As2S3, 2D form, in the As2Se3 lattice
functional: PBEsol
calculated electronic band gap: 0.7 eV

Fe2Co3Ni3 (Fmmm), uniaxial [010] strain of -4.5%, laterally clamped
functional: PBEsol
calculated electronic band gap: 0.0 eV

MgLaHg2 (Fm-3m), +2% uniaxial strain along [110], other dimensions held
functional: PBEsol
calculated electronic band gap: 0.0 eV

Ba2La2MnO6 (I4/mmm), -1% uniaxial strain along [110]
functional: PW91
calculated electronic band gap: 0.0 eV

BaSrZr2O6 (R3m), under biaxial strain of +1.5% in the (0001) plane
functional: HSE06@PBE
calculated electronic band gap: 5.0 eV

Cd2BiAsS6 (P-31m), P-31m order with 67% unlike pairs
functional: LDA
remark: doubtful: the gap is so narrow that the bands may be crossed or inverted
calculated electronic band gap: 0.0 eV

WMoO6 (P21), under biaxial strain of -1% in the (001) plane
functional: PBE0@PBE
calculated electronic band gap: 3.5 eV

Sc2AlN3 (I-4m2)
functional: PBEsol0
calculated electronic band gap: 4.0 eV

Bi2MnFeO6 (R3), biaxially strained by +3% in the (0001) plane, cell otherwise fixed
functional: PBEsol
calculated electronic band gap: 0.0 eV

A15 Ti3Au, under biaxial strain of +2% in the (001) plane
functional: PBEsol
calculated electronic band gap: 0.0 eV
measured: unstrained Ti3Au (A15, Pm-3n): band gap 0 eV (a metal, no gap)

In2GaAl4P7 (Imm2)
functional: PW91
calculated electronic band gap: 1.4 eV

TiMo7 (P2/m)
functional: PBEsol
calculated electronic band gap: 0.0 eV

WMoS2Se2 (Pm), under biaxial strain of +2% in the (001) plane
functional: GFN1-xTB (tight binding)
remark: doubtful: it relaxed to a cell whose proportions differ from the given one's by over 8%
calculated electronic band gap: 0.9 eV
measured: WMoS2Se2 (alloy, P63/mmc): optical gap 1.74 eV (nanostructure, UV-Vis absorbance)

Hf3TiS8, 2D form, +2% in-plane biaxial strain
functional: HSE06+D3(BJ)
calculated electronic band gap: 1.6 eV

NiSbS3, 2D form
functional: HSEsol
remark: doubtful: a missing or small moment may come from starting with too little spin, or none
calculated electronic band gap: 0.8 eV

In2V2O3S3 (C2), under biaxial strain of +0.8% in the (001) plane
functional: PBE
calculated electronic band gap: 0.0 eV

Cu2ScGaO4 (P-3m1)
functional: PBE0
calculated electronic band gap: 3.3 eV

Cd6S2SeTe3 (Cm), under biaxial strain of -1% in the (001) plane
functional: HSE06@PBE
calculated electronic band gap: 1.3 eV

AlH3 (R-3c)
functional: PBEsol
calculated electronic band gap: 1.9 eV
measured: optical gap 3.72 eV (powder, UV-vis diffuse reflectance absorption edge)

AuBr (I41/amd), external pressure of 2 GPa
functional: HSE06
calculated electronic band gap: 2.0 eV

KGeI3 (R3m)
functional: LDA
calculated electronic band gap: 0.2 eV

PbSnSeTe (P4/mmm), under biaxial strain of -3% in the (001) plane
functional: revTPSS
calculated electronic band gap: 0.0 eV

HgMgSnSe2S2 (C2)
functional: LDA
calculated electronic band gap: 1.1 eV

Hf3Si3N8 (R3), in the Hf3Ge3N8 lattice
functional: PBE0@PBE
calculated electronic band gap: 3.8 eV